| Crystal | Symmetry | Case | Functional | Result | experimental value |
|---|---|---|---|---|---|
| ZrMn5La3O14 | #150 | - | PBE+U | a-axis lattice constant 8.336 Å; lattice constant c 5.414 Å | - |
| thortveitite-type V2Mn2O7 | - | [010] axis strained uniaxially by +2.4% | DFT-PBE | a-axis lattice constant 6.355 Å; b-axis length 8.989 Å; lattice constant c 5.024 Å; density 3.832 g/cm3; average nearest-neighbor distance 1.818 Å; shortest center-to-vertex distance in the V coordination polyhedron 1.747 Å | V2Mn2O7 (C2/m): a = 6.71, b = 8.726, c = 4.97 Å (on the paper's own axes); unstrained V2Mn2O7 (thortveitite type, C2/m): density = 3.8 g/cm³ (X-ray) |
| alpha-PbO2-type GeO2 | #60 | - | DFT-PBE | a-axis lattice constant 4.375 Å; b-axis length 5.411 Å; lattice constant c 4.840 Å; density 6.064 g/cm3; average nearest-neighbor distance 1.899 Å; shortest distance between germanium and a neighbouring atom 1.899 Å | GeO2 (amorphous): density = 3.65 g/cm³ (293 K) |
| SnCdO2 | #99 | - | PBE+D3(BJ) | a-axis lattice constant 3.967 Å; lattice constant c 4.326 Å; density 6.418 g/cm3; average nearest-neighbor distance 2.221 Å | - |